Crystal & Space group & System & Functional & Remark & Result & measured \\
\hline
lepidocrocite (FeHO2) & Cmcm & at 2.5 GPa & PET-OMat-S (machine-learned potential) & not the ground state; doubtful: the cell's symmetry or starting geometry may have kept it from a lower structure & atomic volume 9.0 Å³ per atom & FeHO2 (Cmcm) at ambient pressure: volume 9.26 Å³/atom (diffraction) \\
CaF2 (calcium difluoride) & Fm-3m & +1% uniaxial strain along [001] & PBE+D3(BJ) & - & energy difference ΔE with respect to the unstrained lattice 0.546 meV per atom; applied uniaxial stress (σ > 0 for tension) 1.400 GPa & - \\
zinc-blende aluminum monophosphide & - & - & HSE06@PBE & - & computed lowest direct band-gap energy E_dir 4.139 eV & smallest direct gap 3.6 eV (298 K, at zone centre) \\
ordered Hf0.5Zr0.5GeO4 & I-4 & +1% biaxial strain in the (001) plane & GGA-PBE & doubtful & harmonic mean of the directional hole effective masses 4.275 m_0 & - \\
PdSi & F-43m & - & PET-OMAD-S (machine-learned potential) & - & elastic constant C11 109.2 GPa; elastic constant C12 104.8 GPa; elastic constant C44 -0.37 GPa & - \\
AlNa5S2Se2 & P21 & - & GGA-PBE & doubtful: it includes the strain energy of another functional's geometry & formation energy per atom -1.13 eV atom⁻¹ & - \\
Cr3Si (trichromium silicide) & Pm-3n & +2% biaxial strain in the (110) plane, other dimensions held & r²SCAN & - & DOS within ~0.2 eV of E_F 0.686 states/eV per atom; energy difference ΔE with respect to the unstrained lattice 17.46 meV per atom; average in-plane stress (tensile positive) 11.81 GPa & - \\
AlPN2 & P-6m2 & - & r2SCAN+rVV10 & - & DOS within ~0.2 eV of E_F 0.366 states/eV per atom; average v_F 5.158 10⁵ m/s & - \\
ordered HfS0.25Se1.75 & Cm & +2.4% biaxial strain in the (100) plane, other dimensions held & rev-vdW-DF2 & - & harmonic mean of the directional hole effective masses 0.473 m_0 & - \\
SiSe2 & P3121 & +0.5% biaxial strain in the (0001) plane & GGA-PBEsol & - & perpendicular strain ε_⊥ along the (0001) normal -0.099 % & - \\
ordered Hg0.5Zn0.5Cl2 & - & 2D sheet & LDA & - & average in-plane Young's modulus Y_2D 25.12 N/m & - \\
Eu3GaO & Pm-3m & +1.5% uniaxial strain along [111] & GGA-PBE & - & magnetization M 4.23 μ_B/atom & - \\
Ba2SnTiO6 & Fm-3m & +1% uniaxial strain along [001] & GGA-PBEsol & - & crystal density 6.640 g/cm3; ⟨d_NN⟩ 2.165 angstrom; smallest first-neighbour distance of tin 2.077 angstrom; longest Sn bond length in the first coordination shell 2.101 angstrom; average lateral strain -0.249 % & - \\
ordered Sn0.25Si0.75 & Fmm2 & - & rSCAN & - & computed lowest direct band-gap energy E_dir 0.465 eV & - \\
Al2Ga4N3P3 & P3m1 & - & SevenNet-l3i5 (machine-learned potential) & - & min. optical phonon freq. at Γ (imag. as negative) 54.10 cm^-1 & - \\
HfO9Pb3Zr2 & Cmmm & - & SCAN & doubtful: it includes the strain energy of another functional's geometry & formation energy per atom -2.76 eV atom⁻¹ & - \\